Simulation summary

Calculations on tetragonal MoMn7Sb4 (#99) with r2SCAN yield a shear modulus of 32 GPa and a Young's modulus of elasticity of 82 GPa.
With PBEsol, we obtain for hexagonal Sc2AsS (#194) a net spin moment of 0.00 μ_B/atom.
Calculations on orthorhombic WO3 (#46) with r2SCAN yield a mean atomic volume of 13.6 Å3/atom. In the lab, WO3 (P21/c) shows a volume of 13.24 Å³/atom (diffraction).
Calculations on the orthorhombic Cs3RbPtTe(010) surface (#26) with r2SCAN+rVV10 yield a surface energy per unit area of 0.24 J/m2.
With r2SCAN, we obtain for the (001) surface of Li4Sc3Zr7Co8Cu3Sn6Sb4 (Cm) (no spin) (remark: may be polar) a surface energy per unit area of 1.66 J/m2.
With r2SCAN+rVV10, we obtain for cubic YbTe (#225) a mean atomic volume of 30.2 Å3/atom. In experiments on YbTe (Fm-3m), the volume is 32.31 Å³/atom (diffraction).
Calculations on Li2CdSnS4 (Pmn21) with r2SCAN yield a shear modulus of 16 GPa and a Young's modulus of elasticity of 43 GPa.
With HSEsol, we obtain for rhombohedral Ca2OS (#166) a calculated VBM–CBM gap of 3.18 eV.